Calculated properties

formula  method  volume [Å^3/atom]  experiment
WZ indium(III) phosphide  PET-OMAD-S+D3(BJ) (machine-learned potential)  25  InP (F-43m): volume 25.41 Å³/atom (diffraction)